Computed values

1. LaPd2Sb2 in P4/nmm, neutral Sb vacancy (4-fold site), 30-atom cell: DFT-PBEsol density of states within about 0.4 eV of the Fermi level 0.446 states/eV per atom
2. Zr4CN3 in Pmmm, orthorhombic, boron at the carbon position (B_C), 1 out of 4: DFT-PBE density of states within about 0.4 eV of the Fermi level 0.307 states/eV per atom
3. zirconium tungsten nitride (ZrWN2) in P-6m2, hexagonal: DFT-PBEsol density of states within about 0.4 eV of the Fermi level 0.378 states/eV per atom
4. hafnium germanide (Hf3Ge2) in P4/mbm, tetragonal, zirconium at the hafnium position (Zr_Hf) (4-fold site), dopant: Zr, 8.33%: DFT (LDA) density of states within about 0.4 eV of the Fermi level 0.647 states/eV per atom
5. rock salt HfN, neutral hafnium vacancy defect (Vac_Hf), simulation box of 32 atoms: DFT-PBE density of states within about 0.4 eV of the Fermi level 0.289 states/eV per atom
6. titanium sulfide (TiS2) in P-3m1, trigonal, arsenic at the sulfur position (As_S), 1 out of 18: GFN1-xTB (tight binding) (remark: doubtful: it relaxed to a cell whose proportions differ from the given one's by over 8%) density of states within about 0.4 eV of the Fermi level 0.733 states/eV per atom
7. In in I4/mmm, tetragonal: AM05 density of states within about 0.4 eV of the Fermi level 0.425 states/eV per atom, Drude plasma energy (mean over directions) 10.84 eV, Drude plasma energy (in the basal plane) 10.97 eV, Drude plasma energy (along c) 10.57 eV, resistivity times mean free path, ρλ (mean over directions) 6.765 10⁻¹⁶ Ω m², resistivity times mean free path, ρλ (in the basal plane) 6.583 10⁻¹⁶ Ω m² [experiment: plasma energy 10.9 eV (unrestricted Drude plus two-Lorentz fit)]
8. lead cadmium telluride (PbCdTe2) in R-3m, rhombohedral, neutral lead vacancy defect (Vac_Pb), simulation box of 28 atoms: AM05 (remark: doubtful) density of states within about 0.4 eV of the Fermi level 0.310 states/eV per atom
9. RuPt2 in Immm, neutral Pt vacancy, 27-atom cell: DFT-PBE density of states within about 0.4 eV of the Fermi level 1.403 states/eV per atom
10. Pb2GeSi in Pmm2: DFT (LDA) density of states within about 0.4 eV of the Fermi level 0.362 states/eV per atom
11. Ga2NAs in R3m, rhombohedral, tellurium at the arsenic position (Te_As), dopant: Te, 25%: rSCAN density of states within about 0.4 eV of the Fermi level 0.124 states/eV per atom
12. tungsten carbide (W2C) in P-31m, trigonal, neutral tungsten vacancy defect (Vac_W), simulation box of 27 atoms: rVV10 density of states within about 0.4 eV of the Fermi level 0.478 states/eV per atom
13. C15 HfW2 in Fd-3m, cubic, neutral hafnium vacancy defect (Vac_Hf), simulation box of 24 atoms: DFT-PBEsol density of states within about 0.4 eV of the Fermi level 0.700 states/eV per atom
14. ordered Si0.5Ge0.25Sn0.25 in P3m1, trigonal, neutral antisite tin on the germanium sublattice (Sn_Ge), simulation box of 36 atoms: optB88-vdW density of states within about 0.4 eV of the Fermi level 0.073 states/eV per atom
15. tungsten telluride (WTe2), neutral tellurium vacancy defect (Vac_Te) (site 1 of 2) in a sheet, simulation box of 36 atoms: DFT-PBE density of states within about 0.4 eV of the Fermi level 0.256 states/eV per atom
16. Al2Rh intermetallic in P4/mmm, tetragonal: MS2 density of states within about 0.4 eV of the Fermi level 0.379 states/eV per atom
17. Fe6PtAu intermetallic in P4/mmm, tetragonal, neutral iron vacancy defect (Vac_Fe) (next to 8 Fe and 4 Pt), simulation box of 32 atoms: r2SCAN+rVV10 density of states within about 0.4 eV of the Fermi level 0.781 states/eV per atom, spin polarisation near the Fermi level -67.90 %, net spin moment of the cell 68.48 μB, largest spin moment on one atom 3.040 μB
18. niobium molybdenum sulfide (NbMoS4) in P-6m2, hexagonal, neutral antisite sulfur on the niobium sublattice (S_Nb), biaxial ε_∥ = +3% on (0001), 24 atoms/cell: rVV10 density of states within about 0.4 eV of the Fermi level 0.218 states/eV per atom
19. CaHfNi10 intermetallic in P6/mmm, hexagonal, cadmium at the nickel position (Cd_Ni) (site 1 of 3), dopant: Cd, 10%: DFT-PBEsol density of states within about 0.4 eV of the Fermi level 0.998 states/eV per atom, spin polarisation near the Fermi level -17.36 %, largest spin moment on one atom 0.223 μB
20. tantalum tungsten silicide (TaWSi4) in Cmmm, orthorhombic: DFT-PBEsol density of states within about 0.4 eV of the Fermi level 0.251 states/eV per atom
21. Pt5AgCu3Al3 intermetallic in P2/m, monoclinic: DFT-PBE density of states within about 0.4 eV of the Fermi level 0.219 states/eV per atom
22. LiIr3 in Imm2, Pd substituting for Ir (next to 8 Ir and 4 Li), 16.7% Pd: DFT (LDA) density of states within about 0.4 eV of the Fermi level 0.695 states/eV per atom
23. SnSi2Ge3 in P3m1, trigonal, neutral germanium vacancy defect (Vac_Ge) (next to 4 Si), simulation box of 24 atoms: DFT-PBE density of states within about 0.4 eV of the Fermi level 0.234 states/eV per atom
24. hafnium tantalum ruthenium oxide (HfTaRu2O8) in C2/m, monoclinic: DFT-PBEsol density of states within about 0.4 eV of the Fermi level 0.622 states/eV per atom, spin polarisation near the Fermi level -20.95 %, largest spin moment on one atom 0.454 μB
25. tantalum silicide (TaSi2) in P3_212, trigonal: DFT-r2SCAN density of states within about 0.4 eV of the Fermi level 0.285 states/eV per atom
26. Ru2Pt intermetallic in R32, rhombohedral, nickel at the platinum position (Ni_Pt), dopant: Ni, 25%: DFT-PBE density of states within about 0.4 eV of the Fermi level 1.108 states/eV per atom
27. ordered Hf0.75Zr0.25N in Imm2, orthorhombic, bismuth at the hafnium position (Bi_Hf) (site 2 of 2), dopant: Bi, 6.67%: DFT-PBEsol density of states within about 0.4 eV of the Fermi level 0.236 states/eV per atom
28. PtCuAl4 in I422: DFT-PBE density of states within about 0.4 eV of the Fermi level 0.362 states/eV per atom
29. hafnium vanadium carbide (Hf2VC3) in Immm, orthorhombic: DFT-PBEsol density of states within about 0.4 eV of the Fermi level 0.345 states/eV per atom, Drude plasma energy (mean over directions) 4.367 eV, resistivity times mean free path, ρλ (mean over directions) 12.86 10⁻¹⁶ Ω m², energy of mixing from HfC and VC in the Fm-3m structure 118.4 meV/atom
30. NbS2 in P63/mmc, neutral N interstitial, 24-atom cell: GFN1-xTB (tight binding) density of states within about 0.4 eV of the Fermi level 0.717 states/eV per atom
31. titanium platinum nickel silicide (TiPt2NiSi4) in Pm, monoclinic, aluminum at the silicon position (Al_Si) (site 3 of 4), dopant: Al, 25%: DFT-PBEsol density of states within about 0.4 eV of the Fermi level 0.478 states/eV per atom
32. ordered Sn0.5Ge0.5 in F-43m, cubic, indium at the tin position (In_Sn), dopant: In, 12.5%: DFT (LDA) density of states within about 0.4 eV of the Fermi level 0.173 states/eV per atom